{"formula": "α-manganese(III) oxide", "sg": "Pbca", "xc": "vdW-DF3-opt2", "formation energy [eV atom⁻¹]": -1.81, "experiment": "formation enthalpy = -958 kJ/mol (orthorhombic)"}
{"formula": "Ru3Sn7", "sg": "Im-3m", "xc": "HSEsol", "mean atomic volume [Å3/atom]": 19.9, "experiment": "volume = 20.46 Å³/atom (293 K, diffraction)"}